YHBr2 (#194), (0001)-plane biaxial strain: +2.4% by r2SCAN+D3(BJ) (remark: without LO-TO splitting) => maximum zone-center phonon frequency (no LO-TO splitting) 1020 cm-1
CaLaCuGa (#216) by HSEsol (remark: without LO-TO splitting) => maximum zone-center phonon frequency (no LO-TO splitting) 182 cm-1
ZrSiC2 (P3m1) by GGA-PBEsol (remark: without LO-TO splitting) => maximum zone-center phonon frequency (no LO-TO splitting) 766 cm-1
SrCa2F6 (#162), (0001)-plane biaxial strain: +1.6% by HISS (remark: without LO-TO splitting) => maximum zone-center phonon frequency (no LO-TO splitting) 385 cm-1
Sc2HfInC (#123), +1.5% uniaxial deformation along [110] by GGA-PBEsol (remark: without LO-TO splitting) => maximum zone-center phonon frequency (no LO-TO splitting) 557 cm-1
InGa2BSb3P (#8), (010)-plane biaxial strain: +1% by PET-OMat-S (machine-learned potential) (remark: without LO-TO splitting) => maximum zone-center phonon frequency (no LO-TO splitting) 553 cm-1
CdI2-type SiS2 (P-3m1), +1% uniaxial strain along [11-20], other dimensions held by optB88-vdW (remark: without LO-TO splitting) => maximum zone-center phonon frequency (no LO-TO splitting) 545 cm-1; vs experiment: unstrained SiS2 (bulk chain structure of edge-sharing tetrahedra, Ibam): highest zone-centre phonon = 630 cm⁻¹ (Raman)
Ag2Cu2TiTe4 (#121), (001)-plane biaxial strain: -1.5% by HSE (remark: without LO-TO splitting) => maximum zone-center phonon frequency (no LO-TO splitting) 280 cm-1
CsCl-type CoGa, (111)-plane biaxial strain: +3%, cell clamped out of plane by HSE (remark: without LO-TO splitting) => maximum zone-center phonon frequency (no LO-TO splitting) 234 cm-1
H2HgNCl (#51), -0.5% uniaxial deformation along [010] by LDA (remark: without LO-TO splitting) => maximum zone-center phonon frequency (no LO-TO splitting) 3118 cm-1
Cu2CdSiSe2Te2 (#42) by LDA (remark: without LO-TO splitting) => maximum zone-center phonon frequency (no LO-TO splitting) 379 cm-1
Pb2SrS3 (#71) by r²SCAN (remark: without LO-TO splitting) => maximum zone-center phonon frequency (no LO-TO splitting) 217 cm-1